Calculated properties

r²SCAN gives Si substituting for Al (site 1 of 2) in Al2TiO5 in Cmc21 (1 in 12) a net spin moment of the cell of 1 μB and a largest spin moment on one atom of 0.516 μB.
HSE predicts that the (010) facet of MgCdHgTe3 in Cm (d_slab = 6.9 Å) has a surface energy of 0.3 J/m².
MACE-MPA-0 (machine-learned potential) gives a neutral interstitial N atom in CaLa2Zn in P4/mmm (supercell size: 32 atoms, reference: pure elements) a formation energy of -2.3 eV.
r²SCAN gives Se substituting for In in zinc-blende InP in F-43m (1 in 16) a substitution energy of 3.8 eV.
GGA-PBEsol gives Hf on the Sc site in ScCuZrSe4 in Imma (site fraction 1/4) a substitution energy of 0.7 eV.
HSE predicts that the (100) facet of Y2ZrCo2 in Immm (d_slab = 5.6 Å) (remark: doubtful: it includes the strain energy of another functional's geometry) has a surface energy of 1.4 J/m².
GGA-PBEsol predicts that Ca2Pd3AuGa4 in P-4m2 has a density of states within about 0.4 eV of the Fermi level of 0.510 states/eV per atom.
r²SCAN predicts that the (100) facet of AgCu7 in I4/mmm (d_slab = 9.1 Å) has a density of states within about 0.2 eV of the Fermi level of 0.276 states/eV per atom.
HSE gives the (001) facet of plutonium monosilicide (PuSi) in Pnma (d_slab = 11.2 Å) (remark: doubtful: it includes the strain energy of another functional's geometry) a surface energy of 1.4 J/m².
r²SCAN gives a neutral vacancy on the Li sublattice (site 1 of 3) in Li5Tl2 in R-3m (calculated in a cell of 28 atoms) a density of states within about 0.4 eV of the Fermi level of 0.337 states/eV per atom.
HSE predicts that the (100) facet of CrB-type YGe (d_slab = 8.5 Å) (remark: doubtful: it includes the strain energy of another functional's geometry) has a surface energy of 1.6 J/m².
HSE predicts that the (100) facet of Mn2AlSi in I4/mmm (d_slab = 5.6 Å) has a density of states within about 0.2 eV of the Fermi level of 0.210 states/eV per atom, a spin polarisation near the Fermi level of -7.36 % and a largest spin moment on one atom of 3.942 μB.
r²SCAN gives the (100) surface of Zr2AuAl2 in P4/mbm (19.7 Å film) a surface energy of 1.9 J/m².
GGA-PBEsol predicts that the (010) surface of TiFeSi in Pnma (9.7 Å film) has a magnetic moment of 0.2 μB per atom.
DFT-LDA gives a neutral vacancy on the Mo sublattice (14-fold site) in dimolybdenum nitride (Mo2N) in Pmmn (N-rich environment, 24 atoms per supercell) (remark: doubtful: it includes the strain energy of another functional's geometry) a formation energy of 2.7 eV.
PBEsol+DMFT predicts that the (10-10) surface of Co3Ni in P63/mmc (8.5 Å film) has a largest lasting moment of a d shell in the paramagnet of 1.248 μB, a largest instantaneous moment of a d shell of 1.755 μB and a mass enhancement of the quasiparticles of 2.729.
TM predicts that a neutral vacancy on the Sb sublattice (site 4 of 4) in ordered Ga0.75Al0.25Sb in Pm (supercell size: 32 atoms, reference: pure elements) (remark: doubtful: it includes the strain energy of another functional's geometry) has a formation energy of 3.3 eV.
MACE-MPA-0 (machine-learned potential) gives Zn on the Mg site in CaMgP in I4/mmm (site fraction 1/10) a substitution energy of 0.2 eV.
GGA-PBEsol gives Cd on the Hg site in Cu2HgSiSeTe3 in Cm (site fraction 1/4) a substitution energy of -0.5 eV.
GGA-PBEsol predicts that Cs4PtO4 in I4/m has a density of states within about 0.4 eV of the Fermi level of 0.750 states/eV per atom.
r²SCAN gives the (10-10) facet of YPt2Sn in P63/mmc (d_slab = 7.8 Å) a work function of 3.8 eV.
GGA-PBEsol predicts that Al on the Zn site (5-fold site) in Sr3Ag3Zn8 in C2/m (site fraction 1/16) has a density of states within about 0.4 eV of the Fermi level of 0.452 states/eV per atom.
MACE-MPA-0 (machine-learned potential) predicts that Mo on the Ta site in Mg2TaN3 in C2/m (site fraction 1/6) has a substitution energy of 2.5 eV.
DFT-LDA gives NaBeAs in P63/mmc a calculated widest gap near the Fermi level of 1.304 eV and a calculated gap between filled and empty levels of 1.304 eV.
optB88-vdW predicts that Sb on the Ge site in GeAs2Te4 in R-3m (site fraction 1/4) has a calculated gap between filled and empty levels of 0.000 eV.
GGA-PBEsol gives ZrTa2 in P63/mmc a bulk modulus of 165 GPa.
HSE predicts that Na5HCl4 in I4/mmm has a calculated widest gap near the Fermi level of 4.778 eV and a calculated gap between filled and empty levels of 4.778 eV.
BEEF-vdW gives a neutral vacancy on the Pt sublattice (site 3 of 4) in Sc2TiPt9 in P4/mmm (supercell size: 24 atoms, reference: pure elements) (remark: doubtful: it includes the strain energy of another functional's geometry) a formation energy of 2.0 eV.
HSE06@PBE predicts that the (11-20) facet of germanium monosulfide (GeS) in R3m (d_slab = 7.5 Å) has an electron affinity of 3.8 eV. In the lab, GeS (Pnma) shows an electron affinity of 4.11 eV (photoemission ionisation energy minus band gap).
BLYP predicts that the (100) facet of Ge5Si in P21 (11.8 Å slab, dangling bonds saturated with H) has an ionization energy of 4.7 eV.
r2SCAN+SOC predicts that neutral antisite Mo on the Nb sublattice in ZrNbMoN3 in P-3m1 (calculated in a cell of 48 atoms) has a density of states within about 0.4 eV of the Fermi level of 0.395 states/eV per atom.
r²SCAN gives Al on the Sn site in HgSnBi2 in Fm-3m (site fraction 1/8) a lattice constant a of 7.729 Å, a mean distance from the doped site to its 8 nearest neighbours of 2.957 Å and a change in volume per atom of 0.211 %.